Simulation summary

Calculations on HgPbF6 (space group R-3) (on the lattice of HgSnF6) with DFT-HSE06 yield a calculated smallest direct gap of 3.108 eV.

Measurements on unstrained CdAg2SiS4 (Pmn21) find a band gap of 2.56 eV (powder, diffuse reflectance). With DFT-HSE06, we obtain for wurtz-stannite CdAg2SiS4 (ε_biax = -2.4% in the (010) plane) a calculated smallest direct gap of 2.232 eV.

With CAM-B3LYP, we obtain for Cd2AsI (space group #122) (3 GPa) a calculated smallest direct gap of 3.956 eV.

Calculations on MgIn2PbCl6 (magnesium indium lead chloride) (space group #146) with DFT-HSE06 yield a calculated smallest direct gap of 4.247 eV, a hole mass (harmonic mean over directions) of 2.715 m_e, a shear modulus (Hill average) of 5.87 GPa, a Young's modulus (Hill average) of 16.09 GPa, an elastic constant C11 of 35.67 GPa and an elastic constant C12 of 25.50 GPa.

Calculations on Ag2InGaF6 (silver indium gallium fluoride) (space group #12) (constrained to the Ag2AuGaF6 lattice) with B1WC yield a calculated smallest direct gap of 1.703 eV.

Calculations on CsRbLiInH6 (space group P3m1) with TASK yield a calculated smallest direct gap of 3.516 eV.

With B3PW91, we obtain for Rb2TeS2 (space group #36) a calculated smallest direct gap of 2.374 eV.

Calculations on Au2SiSe3 (space group #36) (constrained to the Au2SiS3 lattice) with DD-RSH-CAM yield a calculated smallest direct gap of 2.510 eV.

Calculations on CsSrInBr6 (cesium strontium indium bromide) (space group #149) with PBEsol+D3(BJ) yield a calculated smallest direct gap of 2.875 eV.

Calculations on CuPN2 (space group I-42d) (+2.4% uniaxial strain along [001], other dimensions held) with DSH yield a calculated smallest direct gap of 4.561 eV.

Calculations on Ca3Zn5O8 (calcium zinc oxide) (space group #156) with evGW0@PBEsol yield a calculated smallest direct gap of 2.840 eV.

Calculations on Cd5OSe4 (space group #119) (constrained to the Cd5OS4 lattice) with DFT-HSE06 yield a calculated smallest direct gap of 1.374 eV.

Calculations on InCl2I (space group C2/m) with CAM-B3LYP yield a calculated smallest direct gap of 6.354 eV.

Calculations on B4CO4 (space group #82) with DFT-HSE06 yield a calculated smallest direct gap of 7.353 eV.

With r2SCAN+SOC, we obtain for pirquitasite (SnZnAg2S4) (space group #82) a calculated smallest direct gap of 0.949 eV.

Experimentally, unstrained SnS (orthorhombic layered Pmcn, Pnma) has a smallest direct gap of 1.29 eV (300 K, polarised photoluminescence). Calculations on α-SnS (-1.5% uniaxial deformation along [010]) with B3PW91 yield a calculated smallest direct gap of 2.270 eV.

With DFT-HSE06, we obtain for Zr2CaTeO8 (space group #65) (ε_biax = -3% in the (001) plane) a calculated smallest direct gap of 4.770 eV, an energy relative to the unstrained cell of 24.55 meV/atom and a mean in-plane stress, positive in tension of -10.60 GPa.

With DFT-HSE06, we obtain for NaAlSe2 (sodium aluminum selenide) (space group #164) a calculated smallest direct gap of 3.241 eV and a hole mass (harmonic mean over directions) of 0.506 m_e.

With DFT-HSE06, we obtain for Tl3ClBr2 (space group P-3m1) a calculated smallest direct gap of 3.067 eV.

With DD-r2SCANH, we obtain for RbK4CuO2Te (space group P4/mmm) a calculated smallest direct gap of 3.939 eV.

Calculations on KBiW2O8 (space group I-4) (on the lattice of AgBiW2O8) with DFT (LDA) yield a calculated smallest direct gap of 3.358 eV.

Calculations on AlGaPSb (space group #156) with HISS+SOC yield a calculated smallest direct gap of 0.940 eV.

With DD-RSH-CAM, we obtain for Li2TiN2 (space group P-3m1) a calculated smallest direct gap of 2.914 eV.

Calculations on Ti2PtNiGe2 (titanium platinum nickel germanide) (space group #160) (-2% uniaxial deformation along [0001]) with TASK yield a calculated smallest direct gap of 1.492 eV.